First-principles data

Crystal & Space group & System & Method & Atomic volume [Å³ per atom] & experiment \\
\hline
LiFePO4 & I-4 & no spin & PBEsol+U & 11.8 & LiFePO4 (Pnma): volume 10.41 Å³/atom (diffraction) \\